First-principles data

Q: What does rev-vdW-DF2 give for the (100) surface of Ti<sub>4</sub>Al in Imma, #74 (8.8 Å thick)?
A: The calculated band gap is 0.00 eV.

Task: estimate the HISS result for ordered ZnS<sub>0.25</sub>Se<sub>0.75</sub> in P3m1, #156.
Answer: calculated band gap 2.91 eV

Task: estimate the rev-vdW-DF2 result for the (001) surface of RhPt<sub>3</sub>In in Cmcm, #63 (3.9 Å thick).
Answer: calculated band gap 0.00 eV

Q: What does HSE06 give for the (100) surface of NpPd<sub>2</sub>Ge<sub>2</sub> in I4/mmm, #139 (8.2 Å thick)?
A: The calculated band gap is 0.00 eV.

Task: estimate the LDA result for the (110) surface of Cd<sub>2</sub>HgTe<sub>3</sub> in Cmc2<sub>1</sub>, #36 (13.8 Å thick).
Answer: calculated band gap 0.85 eV

Task: estimate the PBE0 result for ordered Mg<sub>0.25</sub>Hg<sub>0.25</sub>Zn<sub>0.375</sub>Cd<sub>0.125</sub>S in Pm, #6.
Answer: calculated band gap 2.65 eV

Task: estimate the PBEsol+DMFT result for ordered ScMnSi<sub>0.25</sub>Ge<sub>0.75</sub> in Pm, #6 (remark: not the ground state).
Answer: calculated band gap 0.00 eV

Q: What does TM give for a 2D sheet of BiSbTe<sub>3</sub> in Pmn2<sub>1</sub>, #31 (1L)?
A: The calculated band gap is 0.93 eV.

Q: What does WC give for PtNiCu<sub>2</sub> in P4mm, #99?
A: The calculated band gap is 0.00 eV.

Q: What does PBEsol+SOC give for the (11-20) surface of Fe in P6/mmm (3.8 Å film)?
A: The calculated band gap is 0.00 eV.
Experiment gives bulk Fe (phase not stated) a band gap of 0 eV (a metal, no gap).

Q: What does HSE06 give for ordered Sn<sub>0.5</sub>Ge<sub>0.5</sub>Se<sub>0.125</sub>S<sub>0.375</sub>Te<sub>0.5</sub> in Cm, #8?
A: The calculated band gap is 0.82 eV.

Q: What does PBEsol give for zinc-blende MnSe in F-43m?
A: The calculated band gap is 0.00 eV.
In the lab, MnSe (F-43m) shows a band gap of 3.4 eV (film).

Q: What does PBEsol+DMFT give for the (100) surface of PdAgF<sub>4</sub> in C2/m, #12 (3.6 Å thick)?
A: The calculated band gap is 0.00 eV.

Q: What does GAM give for Ti<sub>6</sub>VMoC<sub>6</sub>N<sub>2</sub> in Pm, #6?
A: The calculated band gap is 0.00 eV.

Q: What does MS-B86bl give for the (11-20) surface of ZrNb<sub>3</sub>CN<sub>3</sub> in P3m1, #156 (6.1 Å thick)?
A: The calculated band gap is 0.00 eV.

Task: estimate the HSE06 result for the (001) surface of Fe<sub>2</sub>Co<sub>3</sub>Ni<sub>4</sub> in C2/m, #12 (10.5 Å thick).
Answer: calculated band gap 0.00 eV

Q: What does HSE06 give for the (010) surface of Pb<sub>3</sub>SnSSe<sub>3</sub> in Cm, #8 (6.4 Å thick)?
A: The calculated band gap is 1.04 eV.

Task: estimate the HSE06 result for the (001) surface of ordered Ta<sub>0.8</sub>Nb<sub>0.2</sub> in I4/m, #87 (6.6 Å thick).
Answer: calculated band gap 0.00 eV

Task: estimate the HSE06 result for CuAgAu<sub>2</sub>Ga<sub>4</sub>O<sub>8</sub> in C2/m, #12.
Answer: calculated band gap 1.60 eV

Q: What does PBEsol give for Ba<sub>4</sub>Au<sub>3</sub>Zn in Pmm2, #25?
A: The calculated band gap is 0.00 eV.

Task: estimate the HSE06 result for the (010) surface of AlNbO4 in C2/c (5.0 Å film).
Answer: calculated band gap 4.90 eV

Q: What does PBEsol give for Pd<sub>3</sub>Al in Pm-3m, #221?
A: The calculated band gap is 0.00 eV.

Q: What does r2SCAN give for the (001) surface of Mg<sub>2</sub>La<sub>8</sub>In in C2/m, #12 (15.2 Å thick)?
A: The calculated band gap is 0.00 eV.

Task: estimate the HSE06 result for a (10-11) film of W3Te4 (about 14 Å thick).
Answer: calculated band gap 0.00 eV

Task: estimate the HSE12s result for Ag<sub>3</sub>Zn<sub>2</sub>F<sub>8</sub> in C2/m, #12.
Answer: calculated band gap 0.00 eV

Q: What does HSE06 give for the (10-10) surface of PdNiSn<sub>2</sub> in P-3m1, #164 (13.9 Å thick)?
A: The calculated band gap is 0.00 eV.

Q: What does HSE06 give for La<sub>8</sub>PtAu<sub>2</sub> in C2/m, #12?
A: The calculated band gap is 0.00 eV.

Task: estimate the M08-SO result for Cs<sub>2</sub>AuCuTeSe in P1, #1.
Answer: calculated band gap 4.01 eV

Task: estimate the r2SCAN result for the (100) surface of ScZr<sub>2</sub>Zn<sub>5</sub> in I4/mmm, #139 (8.9 Å thick).
Answer: calculated band gap 0.00 eV

Task: estimate the HSE03 result for CaAl<sub>2</sub>Te<sub>4</sub> in P4/nbm, #125.
Answer: calculated band gap 1.81 eV

Q: What does PBEsol give for NaCl-type DySe?
A: The calculated band gap is 0.00 eV.

Q: What does PBEsol give for the (100) surface of LaRhNiSnSb in P4/nmm, #129 (8.8 Å thick)?
A: The calculated band gap is 0.00 eV.